Computed values

Calculations on tetragonal InPdHf$_{2}$ in P4/mmm with PBEsol yield a volume of 19 Å³ per atom.
With PBEsol, we obtain for tetragonal Ga$_{4}$AsPSb$_{2}$ in I$\bar{4}$ (+1.5% axial strain in the [100] direction) a volume of 25 Å³ per atom.
With MACE-MPA-0 (machine-learned potential), we obtain for orthorhombic CaRb$_{2}$ClI$_{3}$ in Immm a volume of 45 Å³ per atom.
Calculations on rhombohedral Cu$_{3}$K$_{3}$As$_{2}$ in R$\bar{3}$m with PBEsol+D3 yield a volume of 23 Å³ per atom.
Calculations on trigonal Ga$_{2}$Zn$_{2}$ScY in P$\bar{3}$m1 with PBEsol yield a volume of 18 Å³ per atom.
With HSE06, we obtain for WRuIrCo in Pmmm a volume of 13 Å³ per atom.
Calculations on tetragonal ordered Hg$_{0.5}$Zn$_{0.5}$Se in P$\bar{4}$m2 (under 4.5 GPa pressure) with LDA yield a volume of 23 Å³ per atom.
Calculations on tetragonal HfZr$_{3}$CN$_{3}$ in I4mm with r2SCAN+D3(BJ) yield a volume of 12 Å³ per atom.
With PBEsol, we obtain for La2IrNi2 in Immm a volume of 19 Å³ per atom.
With mBEEF, we obtain for Mg2AuIn in P4/mmm a volume of 19 Å³ per atom.
With PBEsol, we obtain for tetragonal GaHfCo$_{2}$ in P4/mmm a volume of 13 Å³ per atom.
With PBEsol, we obtain for orthorhombic Al$_{3}$Ir$_{3}$Ti$_{2}$HfMg$_{3}$ in Imm2 a volume of 15 Å³ per atom.
Calculations on antifluorite Mg$_{2}$C ((110) in-plane biaxial strain of +0.75%) with LDA yield a volume of 13 Å³ per atom.
With AM05, we obtain for hexagonal NaRbCsP in P6$_{3}$mc a volume of 36 Å³ per atom.
Calculations on tetragonal Zn$_{2}$Ba$_{2}$AsSbF$_{2}$ in P4mm with HSE06 yield a volume of 23 Å³ per atom.
With PBE0, we obtain for cubic ordered AgBr$_{0.75}$I$_{0.25}$ in Pm$\bar{3}$m a volume of 26 Å³ per atom.
Calculations on trigonal PdKCsC$_{2}$ in P3m1 with LDA yield a volume of 25 Å³ per atom.
With PBEsol, we obtain for TaHfC2 in R3m a volume of 12 Å³ per atom.
When unstrained BiBa2SbO6 (C2/m) is measured, the volume is 15.54 Å³/atom (diffraction). Calculations on monoclinic BiBa$_{2}$SbO$_{6}$ (+1% axial strain in the [100] direction) with r2SCAN yield a volume of 16 Å³ per atom.
When WMgO4 (P2/c) is measured, the volume is 10.98 Å³/atom (diffraction). Calculations on monoclinic WMgO$_{4}$ with PET-OMAD-S (machine-learned potential) yield a volume of 11 Å³ per atom.
Calculations on orthorhombic HgPb$_{7}$Te$_{8}$ in Pmmm with GFN1-xTB (tight binding) yield a volume of 30 Å³ per atom.
With PET-OMat-S (machine-learned potential), we obtain for Mo8FeW in P-1 (remark: not the ground state) a volume of 15 Å³ per atom.
Calculations on ZrVW2 in P4/mmm with r2SCAN yield a volume of 17 Å³ per atom.
Calculations on TiMo5Si4 in P4/mmm with HSE06 yield a volume of 14 Å³ per atom.
With r2SCAN+rVV10+SOC, we obtain for monoclinic InTl$_{3}$P$_{2}$Sb$_{2}$ in C2 a volume of 31 Å³ per atom.
Measurements on unstrained In2Te3 (F-43m) find a volume of 35.18 Å³/atom (diffraction). With HSE06+D3(BJ), we obtain for Bi2Te3-type In$_{2}$Te$_{3}$ (+4.5% axial strain in the [11$\bar{2}$0] direction) a volume of 29 Å³ per atom.
Calculations on tetragonal FeCoSb in P4/nmm with HISS yield a volume of 16 Å³ per atom.
With vdW-DF3-opt2, we obtain for tetragonal VGe$_{2}$W$_{3}$ in P4/mmm a volume of 15 Å³ per atom.
With r2SCAN, we obtain for orthorhombic Pt$_{2}$ZnBaO$_{6}$ in Amm2 a volume of 13 Å³ per atom.
With PBEsol, we obtain for rhombohedral ordered In$_{0.75}$Al$_{0.25}$N in R$\bar{3}$m a volume of 11 Å³ per atom.
Calculations on cubic Ni$_{4}$LiSb in F$\bar{4}$3m with PBEsol yield a volume of 13 Å³ per atom.
With PBEsol, we obtain for monoclinic RbO$_{2}$F$_{2}$ in C2/m a volume of 20 Å³ per atom.